{"formula": "tetragonal sodium bismuth telluride (NaBiTe2)", "sg": "I4_1/amd, #141", "case": "+2.25% shear, axes [110] and [001]", "xc": "MACE-MPA-0 (machine-learned potential)", "remark": "doubtful: the cells may differ in a second way, such as a distortion that only some of them made, so their differences needn't come from the stated change", "strain energy Es [meV per atom]": -4.446, "shear stress [GPa]": 0.087}
{"formula": "rhombohedral ordered Ge0.25Si0.75", "sg": "R3m, #160", "case": "under an applied pressure of 0.5 GPa", "xc": "Tersoff (force field)", "average volume per atom [Å3/atom]": 20.5}
{"formula": "orthorhombic intermetallic WMoCu3Al3", "sg": "Pmm2, #25", "case": "[100] axis strained uniaxially by +1.6%", "xc": "GGA-PBE", "N(E) within ~0.2 eV of EF [states/eV per atom]": 0.513, "strain energy Es [meV per atom]": 0.963, "uniaxial stress (tension positive) [GPa]": 1.476}
{"formula": "SnGeSi14", "sg": "P-42m", "xc": "PET-OMat-S (machine-learned potential)", "arithmetic mean of the Voigt and Reuss shear moduli [GPa]": 55.80, "modulus of elasticity (Hill average) [GPa]": 136.0, "elastic stiffness c11 [GPa]": 136.4, "elastic stiffness c12 [GPa]": 52.72, "elastic stiffness c13 [GPa]": 52.40, "elastic stiffness c33 [GPa]": 136.9}
{"formula": "MnBPO5", "sg": "P3121", "xc": "PBE+U", "unit-cell edge length a [Å]": 6.423, "lattice parameter c [Å]": 6.886}
{"formula": "tetragonal strontium zirconium vanadium oxide (Sr2ZrVO6)", "sg": "P4/mmm, #123", "case": "ε_biax = +4.5% in the (001) plane", "xc": "WC", "magnetic moment [μ_B/atom]": 0.10}
{"formula": "tetragonal tantalum chromium carbide (TaCrC2)", "sg": "P4/mmm, #123", "xc": "PET-OMat-S (machine-learned potential)", "ΔHf [eV/atom]": -0.18}
{"formula": "HfZrO4", "sg": "P-4m2", "xc": "PBE0@PBE", "theoretical band-gap energy [eV]": 6.99}
{"formula": "Hf2Zr3CN4", "sg": "I4mm", "case": "-1% uniaxial strain along [110]", "xc": "PET-OMat-S (machine-learned potential)", "average volume per atom [Å3/atom]": 12.1}
{"formula": "Al6Se5S", "case": "sheet", "xc": "LAK", "theoretical band-gap energy [eV]": 2.67}
{"formula": "In4PN3", "sg": "P-43m", "xc": "GFN1-xTB (tight binding)", "remark": "without LO-TO splitting", "highest-frequency Γ mode without LO–TO splitting [cm^-1]": 405}
{"formula": "orthorhombic ZnSiO3", "sg": "Imm2, #44", "case": "ε_biax = +1.2% in the (100) plane", "xc": "rigid-ion Morse (force field)", "average volume per atom [Å3/atom]": 9.2, "lab value": "unstrained ZnSiO3 (C2/c): volume = 11.05 Å³/atom (diffraction)"}
{"formula": "GeSiO4", "sg": "Cmmm", "case": "+2% uniaxial strain along [010]", "xc": "DFT-LDA", "strain energy Es [meV per atom]": 4.890, "uniaxial stress (tension positive) [GPa]": 9.742}
{"formula": "delta′-NbN", "sg": "P6_3/mmc, #194", "xc": "r2SCAN+rVV10", "N(E) within ~0.2 eV of EF [states/eV per atom]": 0.172, "average Fermi velocity [10⁵ m/s]": 4.935}
{"formula": "hexagonal Pt4GeV", "sg": "P-6m2, #187", "case": "ε_biax = +1.2% in the (0001) plane", "xc": "DFT-LDA", "N(E) within ~0.2 eV of EF [states/eV per atom]": 0.948, "spin polarisation in the vicinity of the Fermi level [%]": 27.88, "largest atomic spin magnetic moment [μ_B]": 0.925}
{"formula": "SnSi4Ge5", "sg": "I-4m2", "xc": "GGA-PBE", "remark": "doubtful: the gap is so narrow that the bands may be inverted", "directional harmonic mean hole mass ⟨1/mh*⟩⁻¹ [m_0]": 0.090}
{"formula": "K3Au3Sb2", "sg": "R-3m", "xc": "GGA-PBE", "remark": "without LO-TO splitting", "highest-frequency Γ mode without LO–TO splitting [cm^-1]": 180}
{"formula": "rhombohedral aluminum indium oxide (AlInO3)", "sg": "R-3c, #167", "case": "ε_biax = +2% in the (0001) plane", "xc": "GGA-PBE", "strain energy Es [meV per atom]": 11.14, "average of the two in-plane principal stresses (tension taken as positive) [GPa]": 8.737}
{"formula": "A15 V3Si", "sg": "Pm-3n", "case": "on the lattice of V3Ge", "xc": "GGA-PBEsol", "remark": "without LO-TO splitting", "highest-frequency Γ mode without LO–TO splitting [cm^-1]": 329}
{"formula": "L10 AuAg", "case": "[100] axis strained uniaxially by +3%", "xc": "GGA-PBE", "mass density [g/cm³]": 14.12, "average transverse strain [%]": -1.174}
{"formula": "beta-SrSi2", "xc": "PET-OMat-S (machine-learned potential)", "incompressibility [GPa]": 55, "lab value": "SrSi2 (SrSi2 type, P4332): bulk modulus = 50.3 GPa"}
{"formula": "InGaO3", "sg": "I4/mcm", "case": "at 3 GPa", "xc": "PBE0@PBE", "theoretical Eg^dir [eV]": 2.397, "lab value": "InGaO3 (β-Ga2O3 type, C2/m) at ambient pressure: band gap = 3.3 eV (approximate)"}
{"formula": "trigonal scandium aluminum nitride (ScAl2N3)", "sg": "P3m1, #156", "xc": "DFT-LDA", "average volume per atom [Å3/atom]": 11.4}
{"formula": "TaSi7C8", "sg": "P3m1", "xc": "GGA-PBE", "mass density [g/cm³]": 4.480, "mean NN distance [Å]": 1.912, "unit-cell edge length a [Å]": 3.122, "lattice parameter c [Å]": 20.80, "average nearest-neighbor distance at the 4-coordinate Ta site [Å]": 2.075}